Within DFT (PBEsol), L10 NiFe (P4/mmm) ((110) in-plane biaxial strain of +1%) is found to have a strain normal to the (110) plane of -1.315 %.
Within vdW-DF-C09, YCl3 (P63/m) (P = 1 GPa) is found to have a mean electron mass of 1.17 electron masses.
Within PBE+U, Eu4Co3Ga16 (P4/mmm) is found to have a lattice constant a of 6.142 Å and a lattice constant c of 11.40 Å.
Sb2SSeTe (R3m) was studied in r2SCAN+rVV10, where its volume equals 27.9 Å³ per atom.
Within DFT (PBE), C15 CaPd2 (Fd-3m) (at 3 GPa) is found to have a density of states within about 0.2 eV of the Fermi level of 0.569 states/eV per atom.
Mg2ZnO3 (P-3m1) was studied in DFT (PBEsol), where its energy of formation equals -2.35 eV per atom.
Within PET-OMat-S (machine-learned potential), W3SiC4 (P-43m) is found to have a lowest optical phonon at the zone centre (negative if imaginary) of 107.9 cm⁻¹.
Within PET-OMat-S (machine-learned potential), ordered Ni2In0.5Ga0.5Zn (Pmmm) is found to have a shear modulus (Hill average) of 36.08 GPa and a Young's modulus (Hill average) of 99.57 GPa.
Within PET-OMAD-S+D3(BJ) (machine-learned potential), ordered In0.125Ga0.875Se0.5S0.5 (Cm) is found to have an energy of formation of -0.59 eV per atom.
Al2NP (P-4m2) was studied in DFT (PBEsol) (remark: without LO-TO splitting), where its top optical phonon equals 533 cm⁻¹.
Experimentally, CsI (Pm-3m) has a volume of 47.62 Å³/atom (diffraction). rock salt CsI was studied in PBE+D3(BJ)+SOC, where its volume equals 57.0 Å³ per atom.
Experimentally, Nb (Im-3m) has a shear modulus of 37.7 GPa, a Young's modulus of 105 GPa (293 K, isotropic aggregate), a C11 of 247.4 GPa (bcc, single crystal, ultrasonic), a C12 of 132 GPa (single crystal, 298 K) and a C44 of 28.7 GPa (bcc, single crystal, adiabatic). Within GFN1-xTB (tight binding), Nb is found to have a shear modulus (Hill average) of 35.59 GPa, a Young's modulus (Hill average) of 95.47 GPa, an elastic constant C11 of 141.5 GPa, an elastic constant C12 of 79.49 GPa and an elastic constant C44 of 39.03 GPa.